Computed values

Within PBEsol, monoclinic GaAl3N3As (#6) (uniaxial strain ε = +1.6% along [100]) is found to have a volume of 13.3 Å³/atom. rhombohedral GaS (#166) was studied in PET-OMat-S+D3(BJ) (machine-learned potential), where its volume equals 21.5 Å³/atom. In the lab, GaS (P63/mmc) shows a volume of 21.57 Å³/atom (diffraction). delafossite CuAlO2 (#166) was studied in PBEsol, where its volume equals 9.9 Å³/atom. In the lab, CuAlO2 (R-3m) shows a volume of 10.04 Å³/atom (diffraction). Within HSE06, trigonal Ta2TiSi3C6 (#156) is found to have a volume of 12.0 Å³/atom. Within LDA, AuHg2InTe4 (I-42m) is found to have a volume of 32.5 Å³/atom. triclinic H2AlI5 (#1) was studied in r2SCAN+D4, where its volume equals 35.6 Å³/atom. Ti3InSi2 (P4/mmm) was studied in LDA, where its volume equals 15.1 Å³/atom. Within r2SCAN, monoclinic Ag4SiGeSeS5 (#8) is found to have a volume of 22.3 Å³/atom. Within BEEF-vdW, rhombohedral VTe2 (#160) is found to have a volume of 27.4 Å³/atom. When VTe2 (C2/m) is measured, the volume is 24.47 Å³/atom (diffraction). rhombohedral MgZnSSe (#160) ((10-10) biaxial strain, ε = +1.5%) was studied in CHGNet 0.3.0 (machine-learned potential), where its volume equals 23.6 Å³/atom. Within SevenNet-l3i5 (machine-learned potential), monoclinic In3AlSb2As2 (#5) (external pressure of 2 GPa) is found to have a volume of 30.0 Å³/atom. tetragonal ordered InAs0.2Sb0.8 (#119) was studied in r2SCAN, where its volume equals 33.9 Å³/atom.